According to r2SCAN, orthorhombic LaAu$_4$Ge$_2$ (space group Cmmm, No. 65) has a volume of 20.1 Å^3/atom.

At the r2SCAN level, triclinic Bi$_7$CrSi$_8$O$_{28}$ (space group P1, No. 1) shows a volume of 13.1 Å^3/atom.

At the r2SCAN level, orthorhombic Ca$_2$AuGa$_5$ (space group Amm2, No. 38) shows a volume of 20.8 Å^3/atom.

According to r2SCAN, tetragonal TaPt$_{12}$In$_3$ (space group P4/mmm, No. 123) has a volume of 16.0 Å^3/atom.

At the r2SCAN level, hexagonal ThFeCo$_4$ (space group P$\bar{6}$m2, No. 187) shows a volume of 14.4 Å^3/atom.

According to r2SCAN, tetragonal TmHfN$_2$ (space group P4/mmm, No. 123) has a volume of 12.4 Å^3/atom.

At the r2SCAN level, orthorhombic TcNi$_2$ (space group Immm, No. 71) shows a volume of 11.6 Å^3/atom.

According to r2SCAN, tetragonal ScMn$_2$Al$_5$ (space group I4/mmm, No. 139) has a volume of 15.5 Å^3/atom.

According to rev-vdW-DF2, LaPSe4 (space group P21/m) has a volume of 28.4 Å^3/atom.

According to r2SCAN, Ba24CrTe15O72 (space group P3m1) has a volume of 15.2 Å^3/atom.

At the r2SCAN level, orthorhombic ZrIr (space group Cmcm, No. 63) shows a volume of 18.3 Å^3/atom. Experimentally, ZrIr (Pm-3m) has a volume of 18.26 Å³/atom (diffraction).

At the r2SCAN level, BaBe2N2 (space group I4/mcm) shows a volume of 13.4 Å^3/atom.

According to r2SCAN, Cu2ZnGeTe3S (space group P1) has a volume of 24.8 Å^3/atom.

According to r2SCAN, cubic FeCo$_{10}$B$_3$ (space group Fm$\bar{3}$m, No. 225) has a volume of 9.9 Å^3/atom.

At the r2SCAN+rVV10 level, TlNbOBr4 (space group C2) shows a volume of 27.0 Å^3/atom.

At the r2SCAN+rVV10 level, SrGd2O4 (space group Pnma) shows a volume of 14.9 Å^3/atom. When SrGd2O4 (Pnma) is measured, the volume is 15.12 Å³/atom (diffraction).